[r²SCAN+rVV10] trigonal HfTe2 (P-3m1, trigonal), ε_biax = +2% in the (0001) plane: atomic volume = 31.7 Å³ per atom
[MACE-MPA-0 (machine-learned potential)] CaTaO3 (Pm-3m): K0 = 194 GPa
[GFN1-xTB (tight binding)] trigonal WMo3S3Se5 (P3m1, trigonal), ε_biax = +3% in the (0001) plane: conduction-band effective mass = 0.85 m0
[DFT (PBE)] monoclinic Sr2ScTaO6 (C2/m, monoclinic): Sc-site bond length averaged over the 6 nearest neighbours = 2.114 Å
[DFT (PBEsol)] CuPt-ordered InGaP2 (R3m), +1.5% biaxial strain in the (0001) plane (remark: without LO-TO splitting): top zone-centre optical mode = 347 cm-1; vs expt.: unstrained InGaP2 (alloy, F-43m): highest zone-centre phonon = 372 cm⁻¹ (infrared transmission)
[PBE+U] rhombohedral BeZnS2 (R3m, rhombohedral): hole eff. mass (directional harmonic avg.) = 0.481 m0
[SevenNet-0 (machine-learned potential)] Zr2CO (Fd-3m): formation enthalpy = -1.76 eV per atom
[r2SCAN meta-GGA] tetragonal CdZnSe2 (P-4m2, tetragonal) (remark: doubtful: it includes the strain energy of another functional's geometry): energy difference ΔE with respect to the P3m1 phase = -15.57 meV/atom